niobium phosphide (NbP) (I41md, No. 109) by DFT-r2SCAN -> volume 16.0 Å³/atom
InSb (Pmma) by r2SCAN+rVV10 -> volume 35.5 Å³/atom; vs experiment: InSb (F-43m): volume = 33.98 Å³/atom (diffraction)
CoSiTe4 (P1), no spin by r2SCAN+rVV10 -> volume 26.4 Å³/atom
Mo3BN5 (P1, No. 1) by DFT-r2SCAN -> volume 10.9 Å³/atom
nickel manganese titanium nitride (NiMnTi2N4) (P4/mmm, No. 123) by DFT-r2SCAN -> volume 9.3 Å³/atom
Sc4NbS8 (R-3m) by DFT-r2SCAN -> volume 20.6 Å³/atom
gallium oxide (Ga4O3) (Pnnm, No. 58) by DFT-r2SCAN -> volume 14.5 Å³/atom
hafnium aluminum carbide (HfAlC) (P3, No. 143) by DFT-PBEsol -> volume 13.8 Å³/atom
Sr3Nb2As4 (P21/m) by DFT-r2SCAN -> volume 26.7 Å³/atom
iron cobalt boride (Fe3CoB3) (Cmcm, No. 63) by DFT-r2SCAN -> volume 8.6 Å³/atom
BaSnSb2S6 (C2/c, No. 15) by r2SCAN+rVV10 -> volume 27.0 Å³/atom
cobalt sulfide (CoS) (P4/nmm, No. 129) by r2SCAN+rVV10 -> volume 15.7 Å³/atom; vs experiment: CoS (P63/mmc): volume = 12.66 Å³/atom (diffraction)
molybdenum nickel iridium silicide (MoNiIrSi2) (Pnma, No. 62) by DFT-r2SCAN -> volume 13.2 Å³/atom
yttrium scandium germanide (YSc2Ge) (P42/n, No. 86) by DFT-r2SCAN -> volume 23.8 Å³/atom
manganese zinc phosphide (MnZn2P2) (P-4m2, No. 115) by r2SCAN+rVV10 -> volume 17.5 Å³/atom
yttrium magnesium ruthenium oxide (Y2MgRuO6) (P21/m, No. 11) by DFT-r2SCAN -> volume 12.1 Å³/atom
tungsten boride (W4B) (Pmmn, No. 59) by DFT-r2SCAN -> volume 13.7 Å³/atom
strontium iridium oxide (SrIr2O5) (Pbcm, No. 57) by DFT-r2SCAN -> volume 11.8 Å³/atom
strontium lanthanum arsenide (Sr3La2As4) (C2/m, No. 12) by DFT-r2SCAN -> volume 35.6 Å³/atom
Sr2NiGa5Si (Amm2) by DFT-r2SCAN -> volume 20.0 Å³/atom
nickel beryllium silicide (NiBeSi) (Cmce, No. 64) by DFT-r2SCAN -> volume 11.2 Å³/atom
Ti2TaC (Cmmm) by DFT-r2SCAN -> volume 14.4 Å³/atom
potassium thallium scandium sulfide (K3TlSc2S6) (C2/m, No. 12) by DFT-HSE06 -> volume 23.9 Å³/atom
Cr2SiOSe4 (R3m, No. 160) by r2SCAN+rVV10 -> volume 21.2 Å³/atom
Cd3SnP2S2 (P-4, No. 81) by r2SCAN+rVV10 -> volume 25.1 Å³/atom
copper scandium oxide (Cu3ScO6) (P21/c, No. 14) by DFT-r2SCAN -> volume 9.9 Å³/atom
aluminum molybdenum telluride (Al2MoTe4) (C2/m, No. 12) by r2SCAN+rVV10 -> volume 33.0 Å³/atom
barium nickel oxide (Ba2Ni2O5) (R-3m, No. 166) by r2SCAN+U -> volume 16.0 Å³/atom
NiFe2SiO6 (P-1, No. 2) by r2SCAN+U -> volume 10.5 Å³/atom
scandium zirconium nickel silicide (ScZrNi2Si2) (P-6m2, No. 187) by DFT-r2SCAN -> volume 15.2 Å³/atom
YCu3Ge2 (P-3m1) by DFT-r2SCAN -> volume 15.9 Å³/atom
BaNi9 intermetallic (P-3, No. 147) by DFT-r2SCAN -> volume 15.2 Å³/atom